First-principles data

We ran r2SCANh on Cs2O12TeW3 (P6_3, No. 173) (remark: of the electrons alone, at long wavelengths) and found that its RI is 1.97 and its birefringence magnitude is 0.140.
When In2Li2Se6Si (Cc, No. 9) is calculated with vdW-DF2, the heat of formation is -0.8 eV/atom.
We ran revPBE on rubidium iron molybdate (RbFeMo2O8) (P-3m1, No. 164) and found that its atomic volume is 20 Å3/atom.
We ran MACE-MPA-0 (a learned potential that was trained on PBE), at its own relaxed structure and not DFT's on AlB2-type titanium diboride and found that its heat of formation is -1.1 eV/atom. Experiment gives it a formation enthalpy of -77.4 kcal/mol, or -1.12 eV/atom (298 K, oxygen bomb calorimetry).
We ran PBEsol on chalcopyrite copper gallium sulfide and found that its bulk modulus is 88 GPa. As measured, CuGaS2 (I-42d) has a bulk modulus of 97 GPa (chalcopyrite).
We ran BEEF-vdW on YAG (Y3Al5O12) (Ia-3d) and found that its heat of formation is -3.3 eV/atom. Experiment gives it a formation enthalpy of -7177 kJ/mol (298 K, calorimetry).
We ran rVV10 on CrO2Pd delafossite and found that its C33 is 469 GPa, its C44 is 46.4 GPa and its C66 is 62.2 GPa.
We ran PBE on cesium iodate (CsIO3) (R3m, No. 160) and found that its heat of formation is -1.0 eV/atom. In the lab, CsIO3 (phase not stated) shows a formation enthalpy of -526.3 kJ/mol, or -1.091 eV/atom (298 K).
When cyanospinel potassium tetracyanozincate is calculated with PBE, the bulk modulus is 16 GPa.
When GdPt2 (Fd-3m) is calculated with r2SCAN0, the atomic volume is 19 Å3/atom. Experimentally, it has a volume of 18.54 Å³/atom (diffraction).
When manganese(II) bromide (MnBr2) (P-3m1, No. 164) is calculated with optB88-vdW, the atomic volume is 27 Å3/atom.
We ran HISS on ClInS4Sb2 (C2/m, No. 12) (at the r2SCAN+rVV10 geometry) and found that its calculated minimum direct band gap is 2.56 eV. As measured, it has a band gap of 1.8 eV (UV-vis diffuse reflectance).
We ran HSE06+D3 on scheelite strontium tungstate (I4_1/a, No. 88) (remark: the highest of several in any direction) and found that its LO(Γ) frequency is 931 cm-1.
When CsTe3TmZn (Cmcm, No. 63) is calculated with B3LYP (remark: 4f levels left out), the calculated minimum direct band gap is 2.59 eV.
When B2HfO5 (P2_1/c, No. 14) is calculated with SCAN, the calculated minimum direct band gap is 4.99 eV.
When CsB3O5 (P212121) is calculated with HSEsol, the heat of formation is -2.6 eV/atom.